SiGe (R-3m), +1% biaxial strain in the (10-10) plane / LDA / calculated direct gap E_g,dir: 0.362 eV
zinc-blende cadmium monosulfide (F-43m, No. 216) / r2SCAN / calculated direct gap E_g,dir: 1.532 eV; vs experimental value: band gap = 2.53 eV (zincblende, 300 K, direct)
scandium orthoaluminate (R3c, No. 161), under 7.5 GPa / GW (G0W0@PBE) / calculated direct gap E_g,dir: 7.597 eV
Ge2Hg3K2Te8 (C2, No. 5) / HSE06@PBE / calculated direct gap E_g,dir: 1.240 eV
BGaN2 (Pmm2, No. 25) / HSE06 / calculated direct gap E_g,dir: 3.683 eV
Pb2SSe (Pmm2, No. 25) / WC (remark: doubtful) / calculated direct gap E_g,dir: 0.248 eV; vs experimental value: PbS0.5Se0.5 (alloy, Fm-3m): band gap = 0.33 eV (300 K)
CdS2SeZn2 (I-4m2, No. 119), +2% [100] uniaxial strain, lateral dimensions fixed / HSE06 / calculated direct gap E_g,dir: 2.380 eV
HfS8Zr3 (P1, No. 1) / GFN1-xTB (tight binding) / calculated direct gap E_g,dir: 0.804 eV